Calculated properties

Compound, Symmetry, Case, Theory, Remark, Volume [Å³/atom], expt.
MnIn12, "Im-3, No. 204", -, DFT-r2SCAN, -, 25.0, -
Zn2SeTe, "R3m, No. 160", +1% (0001) biaxial strain, DFT-PBEsol, -, 25.4, -
Ru2N, R-3m, at 8 GPa, SCAN+rVV10, -, 10.6, -
Hf3CP2, Immm, -, DFT-PBEsol, -, 15.7, -
ZrNb3C3, R3m, -, N12, -, 12.5, -
VIr2Rh, "P4/mmm, No. 123", -2% (110) biaxial strain, DFT-HSE06, -, 13.1, -
CdZn2SeTe2, "P2, No. 3", -, DFT-PBEsol, -, 25.0, -
Nb6V, C2/m, -, DFT-r2SCAN, -, 17.4, -
PdCu7, "Fm-3m, No. 225", -, DFT-r2SCAN, -, 11.9, -
HfInSe2, R-3m, -, DFT-PBEsol, -, 26.2, -
Cd2SeTe, "P3m1, No. 156", -, DFT-PBEsol, -, 31.1, -
Lu3GaN, "Pm-3m, No. 221", -, vdW-DF2, -, 20.7, -
SrGaB2S3O3, "P1, No. 1", -, DFT (LDA), -, 14.7, -
Ca2Rh2Hg, "Immm, No. 71", -, BLYP, -, 22.7, -
Ga2TeS, R3m, at 4 GPa, rev-vdW-DF2, -, 23.8, -
RuIr3, "I4/mmm, No. 139", -, vdW-DF-cx, -, 14.0, -
Zn2SnGe2O8, C2/m, -, DFT-r2SCAN, -, 11.0, -
Zn2Hg2Se3Te, "P3m1, No. 156", -, DFT-PBEsol, -, 26.9, -
Ru, "Im-3m, No. 229", -, LAK, -, 14.6, Ru (P63/mmc): volume 13.55 Å³/atom (diffraction)
Nb3Ag2, "Fmmm, No. 69", -, DFT-PBEsol, doubtful: it relaxed to a cell whose proportions differ from the given one's by over 8%, 17.2, -
Pd3Nb2O8, "P-1, No. 2", -, HSE12s, -, 13.6, -
MgZn4Te5, I-4m2, -, PBE0-1/3+SOC, -, 29.7, -
Mg3SSe2, "Immm, No. 71", -2% (001) biaxial strain, r²SCAN+rVV10, -, 18.7, -
GaAlN2, "P4/mmm, No. 123", -, N12, -, 8.7, -